Computed values

compound; space group; case; experiment; method; remark; result
MoSi2-type Ti2Pd; -; indium on the titanium site (In_Ti), 1 out of 18; -; DFT (PBEsol); -; N(E) within ~0.4 eV of EF 0.835 states/eV per atom
CsRbHgSn; Amm2; neutral cesium vacancy (V_Cs), 32-atom simulation cell, with respect to the elemental phases; -; SOGGA; doubtful: it includes the strain energy of another functional's geometry; ΔEf 1.13 eV
ScHfTe4; P2/m; zirconium on the hafnium site (Zr_Hf), 1 out of 4; -; MACE-MPA-0 (machine-learned potential); doubtful: it includes the strain energy of another functional's geometry; energy of substitution -0.08 eV
BaCaZn2Sn2; P-3m1; -; -; hybrid DFT (HSE06); -; N(E) within ~0.2 eV of EF 0.126 states/eV per atom
delta′-Ti2N; -; -; Ti2N (P42/mnm): formation enthalpy -397.4 kJ/mol (handbook value quoted as experimental); PET-MAD-S 1.6 (machine-learned potential); -; formation energy from the elements -1.48 eV atom⁻¹
β-cristobalite SiO2; I-42d; Cr substituting for Si, 1 in 16; -; hybrid DFT (HSE06); -; energy of substitution 3.92 eV
Ca2Pd3Bi; R-3m; -; -; PET-OMat-S (machine-learned potential); -; "modulus of rigidity (Hill average) 22.82 GPa; Hill-averaged Young's modulus 62.11 GPa; elastic tensor component C11 108.7 GPa; elastic tensor component C12 45.58 GPa; elastic tensor component C13 61.45 GPa; elastic tensor component C33 121.8 GPa"
Y2Si2O7; P21/m; Sn substituting for Y, 1 in 8; -; optB88-vdW; doubtful: it includes the strain energy of another functional's geometry; energy of substitution 7.68 eV
IrCoGe4; P4/mmm; -; -; BLYP; -; calculated E_gap 0.00 eV
hexagonal perovskite Ba3LaRu2O9; -; neutral antisite ruthenium on the barium sublattice (Ru_Ba) (9-fold site), 30-atom simulation cell, with respect to the elemental phases; -; r2SCAN+D3(BJ); doubtful: it includes the strain energy of another functional's geometry; ΔEf 8.60 eV
Ti6Bi2N; P-3m1; (0001)-oriented surface, thickness t = 9.6 Å; -; hybrid DFT (HSE06); -; calculated E_gap 0.00 eV
YWN3; Ama2; (010)-oriented surface, thickness t = 21.7 Å; -; DFT (r2SCAN); -; electron affinity (EA) 3.26 eV
PdPt3Se8; R-3; -; -; DFT (PBEsol); doubtful: differences from other cells or methods may come from unequal k-meshes, smearings or other settings; elastic tensor component C44 36.08 GPa
La3In2Ga; P-3m1; (10-10) surface, 9.4 Å film; -; DFT (r2SCAN); -; calculated E_gap 0.00 eV
Ba2NiSbO6; Fm-3m; silicon on the antimony site (Si_Sb), 1 out of 4; -; hybrid DFT (HSE06); doubtful: it includes the strain energy of another functional's geometry; energy of substitution -0.99 eV
Sc2IrInO8; Cmmm; neutral scandium vacancy (V_Sc), 24-atom simulation cell, with respect to the elemental phases; -; PET-OMat-S (machine-learned potential); -; ΔEf 12.32 eV
trirutile Ta2VO6; -; fluorine on the oxygen site (F_O) (site 2 of 2), 1 out of 24; -; r2SCAN+D3(BJ); not the ground state; "total spin moment per cell 11 Bohr magnetons; largest on-site spin moment 2.223 Bohr magnetons"
NaHf2ZrO6; Cm; -; -; vdW-DF; doubtful: it includes the strain energy of another functional's geometry; ΔH_mix relative to NaZr3O6 (Cm) and NaHf3O6 (Cm) -12.23 meV per atom
Hf3Co7Ni2; C2/m; neutral antisite cobalt on the hafnium sublattice (Co_Hf) (20-fold site), 36-atom host supercell; -; DFT (r2SCAN); -; "average outward breathing displacement of the defect's nearest neighbours -0.023 Å; largest displacement of a host atom 0.113 Å"
Zn2SiF8; C2/m; -; -; hybrid DFT (HSE06); -; V/N 11.1 Å³/atom
VPt2S4Te2; P-1; neutral platinum vacancy (Vac_Pt), 36-atom simulation cell, with respect to the elemental phases; -; rVV10; -; ΔEf 2.47 eV
Y5Rh2Pd; Fmmm; neutral palladium vacancy (V_Pd), 32-atom host supercell; -; DFT (r2SCAN); -; "average outward breathing displacement of the defect's nearest neighbours 0.063 Å; largest displacement of a host atom 0.136 Å"
Ti2ZrMoC4; R3m; neutral antisite molybdenum on the zirconium sublattice (Mo_Zr), 32-atom host supercell; -; DFT (PBEsol); -; N(E) within ~0.4 eV of EF 0.333 states/eV per atom
Au2Cu2Sn3Bi; P3m1; -; -; DFT (r2SCAN); -; formation energy from the elements -0.03 eV atom⁻¹